First-principles data

Q: What does B3LYP give for SrPbTe2 (space group R-3m) (on the lattice of SrCaTe2)?
A: The calculated band gap is 2.59 eV.

As measured, Li2O (Fm-3m) has an optical gap of 6.6 eV (optical absorption).
Q: What does BEEF-vdW give for antifluorite Li<sub>2</sub>O?
A: The calculated band gap is 5.25 eV.

Task: estimate the r²SCANh result for AcSBr (space group P4/nmm, tetragonal) (uniaxially strained by +1.2% along [001]).
Answer: calculated band gap 4.19 eV

Task: estimate the PBEsol result for BeZn<sub>5</sub>O<sub>6</sub> (space group P31m, trigonal).
Answer: calculated band gap 1.25 eV

Task: estimate the r²SCAN+rVV10 result for Sn<sub>4</sub>SSe<sub>7</sub> (space group P3m1, trigonal).
Answer: calculated band gap 0.92 eV

Q: What does PBEsol give for Fe<sub>2</sub>Ni<sub>2</sub>In (space group R-3m, rhombohedral)?
A: The calculated band gap is 0.00 eV.

Task: estimate the revPBE0+SOC result for Ba2Ca4HfO8 (space group I4/mmm).
Answer: calculated band gap 5.16 eV

Task: estimate the BLYP result for Li2CuP (space group F-43m).
Answer: calculated band gap 0.92 eV

Task: estimate the HSE06 result for Nb<sub>2</sub>CuAl (space group I4/mmm, tetragonal).
Answer: calculated band gap 0.00 eV

When HfSiO4 (amorphous) at ambient pressure is measured, the band gap is 6.0 eV.
Task: estimate the WC result for HfSiO<sub>4</sub> (space group I4<sub>1</sub>/amd, tetragonal) (pressure: 15 GPa).
Answer: calculated band gap 5.55 eV

Task: estimate the PBEsol result for Ca<sub>3</sub>In<sub>2</sub>Ge (space group Cmmm, orthorhombic).
Answer: calculated band gap 0.00 eV

Q: What does PBE0 give for Sn<sub>2</sub>PbSiO<sub>8</sub> (space group Imm2, orthorhombic)?
A: The calculated band gap is 2.91 eV.

Q: What does HSE06 give for Mg3Pb4S7 (space group R-3m) (+2.25% uniaxial strain along [0001])?
A: The calculated band gap is 0.25 eV.

Task: estimate the HISS result for SrMgCu<sub>2</sub>Zn<sub>2</sub> (space group P-3m1, trigonal).
Answer: calculated band gap 0.00 eV

Task: estimate the RS-DDH+SOC result for HfSi<sub>2</sub>C<sub>3</sub> (space group Imm2, orthorhombic).
Answer: calculated band gap 1.15 eV

Task: estimate the HSE06 result for Mo<sub>4</sub>Se<sub>5</sub>Te<sub>3</sub> (space group P3m1, trigonal).
Answer: calculated band gap 0.69 eV

Q: What does RS-DDH+SOC give for PbZn<sub>4</sub>Se<sub>2</sub>Te<sub>3</sub> (space group R3m, rhombohedral) (constrained to the CdZn<sub>4</sub>Se<sub>2</sub>Te<sub>3</sub> lattice)?
A: The calculated band gap is 1.39 eV.

Task: estimate the LDA+SOC result for LaRuRh<sub>2</sub>B (space group P4/mmm, tetragonal).
Answer: calculated band gap 0.00 eV

Q: What does PBEsol give for RbBaHgBi (space group F-43m) (on the lattice of KBaHgBi)?
A: The calculated band gap is 0.57 eV.

Q: What does GW (G0W0 from HSE06) give for Pb4SnS3Se2 (space group Imm2)?
A: The calculated band gap is 0.42 eV.

Task: estimate the HSE06 result for Al<sub>4</sub>P<sub>2</sub>AsSb (space group P-42m, tetragonal).
Answer: calculated band gap 1.20 eV

Q: What does HSE06+D3 give for As<sub>2</sub>SeSBr<sub>2</sub> (space group Pm, monoclinic)?
A: The calculated band gap is 1.71 eV.

Task: estimate the PBEsol result for Cs<sub>3</sub>RbAu<sub>2</sub>As<sub>2</sub> (space group Pm, monoclinic) (constrained to the Cs<sub>3</sub>RbAu<sub>2</sub>Sb<sub>2</sub> lattice).
Answer: calculated band gap 0.63 eV

Q: What does HSE06 give for NaCaCdBi (space group F-43m, cubic)?
A: The calculated band gap is 0.27 eV.